compound & symmetry & system & functional & remark & result & lab value \\
\hline
tetragonal In3BN2P2 & P-4m2, No. 115 & ε_biax = -0.75% in the (001) plane & HISS+SOC & - & average volume per atom 16 Å3/atom & - \\
Pb3HgSTe3 & Pm & - & LDA & - & average volume per atom 35 Å3/atom & - \\
hexagonal BaCdOSe & P6_3mc, No. 186 & ε_biax = +1.5% in the (0001) plane & r²SCAN & - & a-axis length 4.373 Å; c 12.46 Å; ρ_calc 5.545 g cm⁻³; mean nearest-neighbour (NN) spacing 2.389 Å; minimum first-shell distance around Cd 2.125 Å; longest Cd bond length in the first coordination shell 2.125 Å & - \\
orthorhombic ScAg intermetallic & Cmcm, No. 63 & - & PET-OMAD-S (machine-learned potential) & - & average volume per atom 20 Å3/atom & ScAg (Pm-3m): volume = 19.86 Å³/atom (diffraction) \\
ferroelectric NaNO2 & - & - & PET-OMat-S (machine-learned potential) & - & lowest zone-center optical phonon frequency (negative if imaginary) 121.5 cm⁻¹ & - \\
trigonal lanthanum yttrium sulfide (La3YS6) & P3m1, No. 156 & - & HSE & - & computed bandgap energy 3.1 eV & - \\
orthorhombic beryllium zinc sulfide (BeZnS2) & Pmn2_1, No. 31 & - & GGA-PBEsol & - & static dielectric constant 8 & - \\
trigonal CoIr2 intermetallic & P-3m1, No. 164 & - & GGA-PBEsol & - & average DOS within approximately ±0.4 eV of the Fermi level 1.145 states/eV per atom; spin polarization near EF -13.18 %; frequency of the highest optical mode at Γ in the computed cell 278.5 cm⁻¹; maximum local spin moment 1.468 Bohr magnetons & - \\
HgAsOSe & C2 & - & GGA-PBEsol & - & average nearest-neighbor distance at the 4-coordinate As site 2.251 Å & - \\
Li2CdSnS4 & I-42m & +3% biaxial strain in the (001) plane, other dimensions held & RS-DDH & - & computed bandgap energy 3.2 eV & unstrained Li2CdSnS4 (Pmn21): band gap = 3.26 eV (powder, diffuse reflectance) \\
CrB-type VB & - & [010] axis strained uniaxially by -1.6% & GGA-PBEsol & - & lowest zone-center optical phonon frequency (negative if imaginary) 289.5 cm⁻¹ & - \\
trigonal Ge3Sn3S4Se2 & P3m1, No. 156 & - & LDA & - & computed bandgap energy 0.0 eV & - \\
cubic NbTa2Mo intermetallic & Fm-3m, No. 225 & constrained to the NbW2Mo lattice & GGA-PBEsol & - & average DOS within approximately ±0.2 eV of the Fermi level 0.987 states/eV per atom; average electron speed at the Fermi level 6.444 10⁵ m/s; orientationally averaged unscreened plasma frequency 9.067 eV; ρ × λ (directional average) 4.674 10⁻¹⁶ Ω m² & - \\
cubic Sr3GeO & Pm-3m, No. 221 & constrained to the Ca3GeO lattice & r²SCAN & without LO-TO splitting & ω_max(Γ) 414 cm⁻¹ & - \\
tetragonal Ba5In intermetallic & P4/mmm, No. 123 & ε_biax = +2.4% in the (100) plane, all other strains zero & HSE12 & without LO-TO splitting & ω_max(Γ) 75 cm⁻¹ & - \\
orthorhombic calcium sulfide (CaS2) & Immm, No. 71 & - & r²SCAN & - & formation energy -1.5 eV per atom & - \\
δ-WN & P-6m2, No. 187 & +5.4% shear, axes [1-100] and [11-20] & HSE & without LO-TO splitting & ω_max(Γ) 495 cm⁻¹ & - \\
trigonal cadmium zinc telluride (CdZn2Te3) & P31m, No. 157 & - & HSE & - & computed bandgap energy 1.9 eV & - \\
cubic LiAgIn2 intermetallic & Fm-3m, No. 225 & - & GAM & without LO-TO splitting & ω_max(Γ) 305 cm⁻¹ & - \\
monoclinic ordered GaTe0.25Se0.25S0.5 & Cm, No. 8 & ε_biax = -1% in the (100) plane & rVV10 & - & lowest zone-center optical phonon frequency (negative if imaginary) 55.67 cm⁻¹ & - \\
Cu3Si & P63/mmc & - & r²SCAN & - & average DOS within approximately ±0.2 eV of the Fermi level 0.250 states/eV per atom; relative total energy (I4/mmm phase taken as zero) -11.66 meV per atom & - \\
monoclinic Zn3AsI3 & Pm, No. 6 & - & HSE & - & computed minimum direct band gap 2.466 eV & - \\
cubic titanium gallium antimonide (Ti6GaSb) & Pm-3, No. 200 & - & LDA & - & average DOS within approximately ±0.2 eV of the Fermi level 1.440 states/eV per atom & - \\
MgZn2Se2Te & Imm2 & - & vdW-DF-C09 & doubtful: it includes the strain energy of another functional's geometry & formation energy -0.7 eV per atom & - \\